First-principles data

TaCo3 (space group No. 166), +3% [0001] uniaxial strain by MACE-MPA-0 (machine-learned potential) => volume 12.4 Å³ per atom [experimental value: unstrained TaCo3 (R-3m): volume 12.21 Å³/atom (diffraction)]
TiO2 (space group P42/nmc), on the lattice of HfO2 by DFT-LDA => lowest optical phonon at the zone centre (negative if imaginary) -125.4 cm⁻¹, mean electronic relative permittivity 8.748, long-wavelength refractive index (mean over directions) 2.958 [experimental value: unstrained TiO2 (phase not stated): refractive index 2.7; unstrained TiO2 (rutile, P42/mnm): electronic permittivity 7.33 (low temperature)]
ScGe2SbS5, sheet, -1% biaxial strain in its plane by DFT (PBE) => energy relative to the unstrained cell 1.904 meV/atom, mean in-plane stress, positive in tension -1.931 N/m
Mg3CTe (space group Pm-3m), +1.6% biaxial strain in the (001) plane by GW (G₀W₀@PBE) => calculated band gap 1.08 eV
SnS2 (tin disulfide), nanosheet by LAK => electron affinity 4.41 eV
ZrMoN2 (space group No. 187), under biaxial strain of +2% in the (0001) plane by DFT (PBEsol) => calculated band gap 0.00 eV
cubic RbFeF3 by DFT (PBE) (remark: not the ground state) => volume 14.9 Å³ per atom
In4Ga2P3Sb3 (space group No. 8), under biaxial strain of +1.6% in the (001) plane by LAK => energy relative to the unstrained cell 4.347 meV/atom, mean in-plane stress, positive in tension 1.477 GPa